When CdCsBr3 [P63/mmc, #194] is calculated with DFT (PBE), the V/N is 37.3 Å3/atom. In experiments on CdCsBr3 (P63mc), the volume is 34.87 Å³/atom (293 K, diffraction).
When AuCa2N [Fm-3m, #225] is calculated with DFT (PBE), the formation energy is -0.26 eV/atom.
We ran PET-OMAD-S (machine-learned potential) on ReSSe [R3m, #160] (remark: doubtful: it includes the strain energy of another functional's geometry) and found that its formation energy is -0.23 eV/atom.
When Zn2Na2CSe [P4mm, #99] is calculated with DFT (PBEsol), the c13 is 0.03 GPa, the c33 is 34.46 GPa, the c44 is 14.72 GPa, the Poisson's ratio (Voigt–Reuss–Hill average) is 0.186, the longitudinal wave speed c_L in a polycrystal is 3.730 km/s and the S-wave velocity of the polycrystalline material is 2.317 km/s.